Br1 Ge1 P1 Pb1 (space group Pmn2_1) / GW (G₀W₀@PBE) / computed smallest direct gap: 1.320 eV
Li2NbBiO6 (lithium niobium bismuth oxide) (space group R3) / GGA-PBE / volume: 12.4 Å³/atom
BaSnO2 (barium tin oxide) (space group R3m) / GGA-PBEsol / electron effective mass: 1.14 m_e
Ge1 Hf1 O8 Ti2 (space group Pmm2), strained +2.25% in shear between [010] and [001] / DFT-LDA / electron effective mass: 0.56 m_e
2H-CuInO2 (space group P6_3/mmc) / GGA-PBE / lattice constant a: 3.360 Å / lattice constant c: 11.64 Å / density: 6.138 g/cm³ / mean distance to the nearest neighbour: 1.938 Å / shortest distance from Cu to its first shell of neighbours: 1.846 Å / longest distance from Cu to its first shell of neighbours: 1.846 Å
Mo1 O9 Se2 (space group Cmmm), P = 6 GPa / GGA-PBEsol / lattice constant a: 6.784 Å / lattice constant b: 12.19 Å / lattice constant c: 3.641 Å / density: 4.390 g/cm³ / mean distance to the nearest neighbour: 1.792 Å / shortest distance from Se to its first shell of neighbours: 1.765 Å
ε-GaTe (space group P-6m2) / DFT-LDA / energy relative to the P63/mmc structure: -0.59 meV/atom
Ag4 P1 Sb1 Sr1 (space group R3m) / r²SCAN (remark: doubtful: it includes the strain energy of another functional's geometry) / formation energy: -0.32 eV/atom
Ag1 Br6 K2 Sb1 (space group Fm-3m), P = 4 GPa / DFT-LDA / volume: 29.3 Å³/atom
In4GaP2Sb3 (space group R3m) / PBE+D3(BJ) (remark: doubtful) / elastic Debye temperature: 202.9 K
hexagonal BaTiO3, -1% (0001) biaxial strain / GGA-PBE / energy relative to the unstrained cell: 2.683 meV/atom / mean in-plane stress, positive in tension: -3.087 GPa
B1 ZrN / GGA-PBEsol / density of states within about 0.2 eV of the Fermi level: 0.325 states/eV per atom / mean Fermi velocity: 10.39 10⁵ m/s / shear modulus (Hill average): 162.6 GPa / Young's modulus (Hill average): 406.2 GPa / elastic constant C11: 589.8 GPa / elastic constant C12: 110.2 GPa [experimental value: shear modulus = 153 GPa (rock salt, average shear modulus), Young's modulus = 510 GPa (fcc), C11 = 471 GPa (295 K, neutron scattering), C12 = 88 GPa (rock salt)]